Computed values

orthorhombic Sr7Co2O10 (Immm) was studied in DFT-r2SCAN, where its atomic volume equals 15.2 Å³/atom.
orthorhombic BaB2C4 (Amm2) was studied in DFT-r2SCAN, where its calculated VBM–CBM gap equals 0.00 eV.
triclinic K2SbAs3Te2 (P1) was studied in r2SCAN+rVV10 (remark: the crystal is unstable), where its energy released on O2 uptake equals 5.16 eV per molecule.
Within r2SCAN+D4, monoclinic NbTeBr2Cl (P2/c) is found to have a ΔH_f of -1.04 eV per atom.
Cs2CuFeF6 (Fm-3m) was studied in r2SCAN+U, where its maximum on-site magnetic moment equals 4.03 μB, its μ_0M equals 0.00 T and its energy change from FM to the most stable non-FM ordering equals -9 meV per magnetic atom.
Within DFT-r2SCAN, monoclinic SiB2O5 (Cc) is found to have an atomic volume of 21.4 Å³/atom.
Within DFT-r2SCAN, LiB2O2N (Cc) is found to have a magnetization M of 0.00 μB/atom.
Within DFT-PBE, ScNiBe2 (R-3m) is found to have a G-modulus of 58 GPa and a tensile modulus of 149 GPa.
NaLuS2 (R-3m) (gap: HSE06, wavelength: 450, thickness: 500) was studied in r2SCAN+rVV10, where its calculated Kane energy at the minimum direct band gap equals 3.04 eV.
Within r2SCAN+U, monoclinic bismuth manganite (C2/c) is found to have a formation energy ΔE_cp relative to the most competing phases of 22 meV/atom.
MoNiB (Pnma) was studied in DFT-r2SCAN, where its compression modulus equals 310 GPa.
Within r2SCAN+U, rhombohedral NiPtRh2O6 (R3) (remark: the magnetic order is undecided) is found to have a maximum on-site magnetic moment of 1.66 μB, a μ_0M of 0.00 T and an energy change from FM to the most stable non-FM ordering of -0.4 meV per magnetic atom.
Heusler Pd2ZrAl was studied in DFT-r2SCAN, where its atomic volume equals 16.6 Å³/atom.
cubic scandium phosphate (F-43m) was studied in DFT-r2SCAN, where its atomic volume equals 21.7 Å³/atom. When ScPO4 (I41/amd) is measured, the volume is 10.43 Å³/atom (diffraction).
FeVO3 (R32) was studied in r2SCAN+U, where its calculated smallest valence-to-conduction band separation at the same k-point equals 0.52 eV.
Within DFT-PBE, rhombohedral Cu3TiS3I (R3m) is found to have a magnetization M of 0.00 μB/atom.
orthorhombic TbRuB2 (Pnma) was studied in DFT-PBE, where its G-modulus equals 107 GPa and its tensile modulus equals 269 GPa.
Within DFT-r2SCAN, monoclinic NbS2Br2 (C2/m) is found to have a magnetization M of 0.00 μB/atom.
Within r2SCAN+U+rVV10, monoclinic LiVO2F (Cc) is found to have a magnetization M of 0.20 μB/atom.
tetragonal Na2Li2BaTe3 (P4mm) (element: Ba) was studied in PBEsol, harmonic, where its lowest non-acoustic phonon frequency at Γ using the PBEsol functional (negative values denote imaginary modes) equals 37 cm-1, its PBEsol wavenumber of the highest mode at q = 0 with no LO-TO correction equals 343 cm-1, its PBEsol-calculated frequency of the lowest-lying cell-doubling phonon (negative for an unstable mode) equals 14 cm-1, its largest imaginary phonon frequency from PBEsol (shown as negative, 0 if none) equals 0 cm-1, its maximum lattice vibrational frequency at the PBEsol level equals 373 cm-1 and its PBEsol mean phonon frequency ⟨ω⟩ equals 148 cm-1.
triclinic Pd3BrCl5 (P-1) was studied in r2SCAN+rVV10, where its density ρ equals 4.57 g cm⁻³, its formation energy ΔE_cp relative to the most competing phases equals 29 meV/atom and its crystal binding energy relative to isolated atoms equals 3.01 eV per atom.
tetragonal CaMn2P2 (I4/mmm) was studied in DFT-r2SCAN, where its maximum on-site magnetic moment equals 3.52 μB, its μ_0M equals 0.00 T and its energy change from FM to the most stable non-FM ordering equals -307.8 meV per magnetic atom. In the lab, CaMn2P2 (P-3m1) shows an ordered moment of 4.2 μB (for Mn, give or take 0.5, at a low temperature, by neutron diffraction, on a single crystal).
Within DFT-r2SCAN, tetragonal BaMn2SnBi (P4/nmm) is found to have a magnetization M of 0.00 μB/atom.
RbNa5As2 (P-3m1) was studied in r2SCAN+rVV10, where its ΔH_f equals -0.49 eV per atom.